Simulation summary

1. In3Al5O12 (indium aluminum oxide) [Ia-3d]: HSE06 theoretical E_gap 4.3 eV
2. Co2Ni intermetallic [I4/mmm]: r2SCAN theoretical E_gap 0.0 eV
3. KSrTa2O6 (potassium strontium tantalum oxide) [P4/mmm]: r²SCAN+rVV10 theoretical E_gap 0.0 eV
4. Ga32Al15O69(BO3) [P3]: HSE06 theoretical E_gap 5.2 eV
5. Ag2ZnGeTe4 [I-4]: r²SCAN+rVV10 theoretical E_gap 0.4 eV
6. Fe3Al2Si3 (iron aluminum silicide) [P-1]: r²SCANh theoretical E_gap 1.0 eV [experiment: band gap 0.18 eV (polycrystal, Arrhenius plot of resistivity)]
7. Ag4CdSi2S7 [Cc]: DD-RSH-CAM with spin-orbit coupling theoretical E_gap 2.9 eV
8. CaCu5-type Cu5Y: r2SCAN theoretical E_gap 0.0 eV
9. Cu8Ga7OsO16 [P1]: HSE06 theoretical E_gap 0.9 eV
10. Cd2ZnTe3 (cadmium zinc telluride) [Cc]: DD-r²SCANH with spin-orbit coupling theoretical E_gap 1.7 eV
11. Rb2TeSe4 [C2/m]: G0W0 with spin-orbit coupling theoretical E_gap 1.9 eV
12. Eu3V2O7 (europium vanadium oxide) [I4/mmm]: r2SCAN theoretical E_gap 0.0 eV